DFT results

Task: estimate the r2SCAN result for SnSi5 [P-3m1].
Answer: average DOS within approximately ±0.4 eV of the Fermi level 0.184 states/eV per atom

Q: What does rVV10 give for monoclinic VHf2SeS5 [Cm] (at 1 GPa)?
A: The mean atomic volume is 21.2 Å3/atom.

Task: estimate the rev-vdW-DF2 result for Mn2Fe5Pd [P4mm].
Answer: magnetic moment 1.83 Bohr magnetons per atom

Q: What does PBEsol give for orthorhombic tantalum molybdenum nitride TaMoN2 [Pmm2] (Pmm2 ordering, 33% unlike pairs)?
A: The calculated Eg is 0.00 eV.

Task: estimate the HSE06 result for L10 NiPt ((100) in-plane biaxial strain of +1.2%).
Answer: average DOS within approximately ±0.2 eV of the Fermi level 0.366 states/eV per atom, spin polarization near the Fermi level -39.33 %, highest spin magnetic moment among all atomic sites 1.308 μ_B, strain-induced change in total energy 4.803 meV per atom and half-trace of the in-plane stress tensor (compression negative) 4.721 GPa
Experiment gives unstrained Ni0.5Pt0.5 (alloy, Fm-3m) an ordered moment of 0.28 μB (for Ni, magnetic diffuse neutron scattering).

Task: estimate the r²SCAN+D3(BJ) result for triclinic C10H12N4O5S [P1] (remark: doubtful).
Answer: hole effective mass (harmonic mean over directions) 5.329 mₑ

Q: What does PET-OMat-S (machine-learned potential) give for rhombohedral Sr2NI (strontium nitride iodide) [R-3m]?
A: The single-crystal elastic constant C44 is 20.10 GPa, the ν_VRH is 0.249, the longitudinal wave speed cL in a polycrystal is 3.902 km s⁻¹, the transverse wave speed cT in a polycrystalline solid is 2.257 km s⁻¹ and the elastic Debye temperature θD is 247.0 K.

Q: What does r2SCAN give for rhombohedral Al2NP [R3m]?
A: The calculated Eg is 0.00 eV.

Q: What does PBEsol give for K2CuC2O6 [Fdd2] (at 3 GPa)?
A: The mean atomic volume is 12.9 Å3/atom.
Measurements on K2CuC2O6 (Fdd2) at ambient pressure find a volume of 14.11 Å³/atom (diffraction).

Q: What does PBEsol+U give for cubic strontium zirconium niobium oxide Sr2ZrNbO6 [Fm-3m]?
A: The mean atomic volume is 13.5 Å3/atom.

Q: What does WC give for CuSn3 [Pm-3m] (on the lattice of CuIn3) (remark: doubtful)?
A: The average DOS within approximately ±0.2 eV of the Fermi level is 0.316 states/eV per atom and the ⟨vF⟩ is 10.10 10⁵ m/s.

Q: What does r²SCAN+D3(BJ) give for trigonal Hf2VS4Te2 [P3m1]?
A: The density is 6.216 g/cm³, the mean distance to the closest neighbouring atom is 2.555 Å, the a-axis length is 3.639 Å, the unit-cell parameter c is 18.44 Å and the average distance from the V site to its 3 nearest neighbors is 2.365 Å.

Q: What does PET-OMat-S (machine-learned potential) give for TiIn3C3 [P63/mmc]?
A: The lowest q = 0 optical phonon frequency ν_opt (minus sign if imaginary) is -296.1 cm⁻¹.

Task: estimate the r2SCAN result for Ti8NiCu3 [P4/mmm].
Answer: calculated Eg 0.00 eV

Task: estimate the PBEsol result for Ga7PAs4Sb2 [R3m] (on the lattice of In7PAs4Sb2).
Answer: bulk modulus K 19 GPa

Task: estimate the r2SCAN result for Co2Pd6Ni [Fmmm] (+1.5% biaxial strain in the (001) plane).
Answer: longest Pd–X distance (X = first-shell neighbor) 2.869 Å and strain perpendicular to the (001) plane -1.895 %